Computed values

## cubic ZrPdCuIn in F-43m, No. 216
PET-OMat-S (machine-learned potential) results
aggregate compressional wave velocity V_P: 4.450 km s⁻¹
speed of sound (shear waves, polycrystal): 2.056 km s⁻¹
Debye characteristic temperature from elastic data: 265.9 K

## Ti4N3 in I4/mmm, at 2.5 GPa
GFN1-xTB (tight binding) results
volume per atom: 10.4 A^3/atom

## monoclinic In3PbBi in P21/m, No. 11
PBEsol results
average nearest-neighbor distance at the 12-coordinate Pb site: 3.420 Å

## ScCoZn in Imma
SevenNet-0 (machine-learned potential) results
ΔE_f: -0.34 eV per atom

## orthorhombic MgSc3S in Cmcm, No. 63
r2SCAN results
ΔE_f: -0.84 eV per atom

## monoclinic La2Ti2SiO9 in C2/m, No. 12
PBEsol results
remark: doubtful
average electron effective mass: 2.18 m0

## rhombohedral CdMoF6 in R-3, No. 148
r2SCAN results
remark: doubtful: it includes the strain energy of another functional's geometry
ΔE_f: -2.59 eV per atom

## Ag3Hg2F7 in I4/mmm, at 16 GPa
MACE-MPA-0 (machine-learned potential) results
volume per atom: 14.0 A^3/atom

## ScGa2AlN4 in I-4
PBEsol results
Debye characteristic temperature from elastic data: 582.0 K

## V3Fe in Pm-3n, on the lattice of V3Rh
r2SCAN results
spin polarization around the Fermi energy: -25.56 %
largest atomic spin magnetic moment: 2.146 μB

## orthorhombic Ta3Ru4Cu in Pmmm, No. 47, +1% uniaxial strain parallel to [001]
r2SCAN results
maximum distance from Ta to its first-shell neighbors: 3.216 Å
mean lateral strain ε_lat: -0.304 %

## tetragonal TiZrBi in P4/nmm, No. 129, at the lattice parameters of ScZrBi
PBEsol results
nearest-neighbor distance averaged over all atoms: 2.971 Å
average nearest-neighbor distance at the 5-coordinate Ti site: 2.992 Å

## triclinic C14H14I2N2OZn in P-1, No. 2
r2SCAN+D3(BJ) results
remark: doubtful
directionally averaged hole effective mass (harmonic mean): 2.699 m0

## rhombohedral SnGe3 in R3m, No. 160, under 1.5 GPa
rSCAN results
density of states N(E) averaged over approximately E_F ± 0.2 eV: 0.031 states/eV per atom

## cubic MnTcF6 in Fm-3m, No. 225, ferromagnetic
r2SCAN results
computed E_gap: 1.94 eV

## HfTi2S6 in C2/m
rev-vdW-DF2 results
ΔE_f: -1.54 eV per atom

## trigonal SnPb8Si3 in P3m1, No. 156
PBEsol results
volume per atom: 31.3 A^3/atom

## tetragonal SrCoMgGa2 in P4/mmm, No. 123
TM results
volume per atom: 20.2 A^3/atom

## monoclinic C13H10N4O5 in C2, No. 5, under 2 GPa
HISS results
remark: doubtful
directionally averaged hole effective mass (harmonic mean): 2.416 m0

## Co4Mg3Ge in P4/mmm, at 10 GPa
PET-OMat-S (machine-learned potential) results
volume per atom: 12.3 A^3/atom

## cubic TiV4W in F-43m, No. 216
PBEsol results
density of states N(E) averaged over approximately E_F ± 0.2 eV: 1.533 states/eV per atom
Voigt–Reuss–Hill shear modulus: 43.87 GPa
E_Hill: 122.9 GPa
C11: 280.9 GPa
C12: 169.2 GPa
C44: 37.30 GPa

## SbAs5S3Se6 in Cm, +3% uniaxial strain along [100]
PET-OMAD-S+D3(BJ) (machine-learned potential) results
strain energy: 3.680 meV atom⁻¹
axial stress under uniaxial loading (tensile positive): 1.909 GPa

## Rb5RhSO2 in P4/mmm
PBEsol results
remark: without LO-TO splitting
ω_max(Γ): 692 cm-1

## monoclinic Sr2LuBiO6 in C2/m, No. 12
PBEsol results
remark: doubtful
average electron effective mass: 0.47 m0

## cubic lithium arsenate in P-43n, No. 218
r2SCAN results
volume per atom: 10.2 A^3/atom

## orthorhombic HfScRu in Pmmm, No. 47
r2SCAN results
volume per atom: 18.7 A^3/atom

## rhombohedral SnSSe in R3m, No. 160, at the lattice parameters of WSSe
optB88-vdW results
computed E_gap: 0.00 eV
measured: SnSSe (alloy, P-3m1): band gap = 1.59 eV (nanostructure, diffuse reflectance)

## Sr2Y2O5 in P4/mmm
MS2 results
50th-percentile optical transition energy: 8.006 eV

## tetragonal Ce2Pt4ZnAl3 in P-4m2, No. 115
LDA results
density of states N(E) averaged over approximately E_F ± 0.2 eV: 1.647 states/eV per atom
spin polarization around the Fermi energy: 25.24 %
largest atomic spin magnetic moment: 0.299 μB

## rhombohedral Mg3Ru2In2 in R-3m, No. 166
MACE-MPA-0 (machine-learned potential) results
volume per atom: 18.4 A^3/atom

## 2H-gallium arsenide, +1.8% [0001]/[1-100] shear strain
HSE06+BSE results
50th-percentile optical transition energy: 3.782 eV

## tetragonal CoPd4Ni2Ag in P4mm, No. 99
HSE06 results
remark: doubtful: it includes the strain energy of another functional's geometry
ΔE_f: -0.19 eV per atom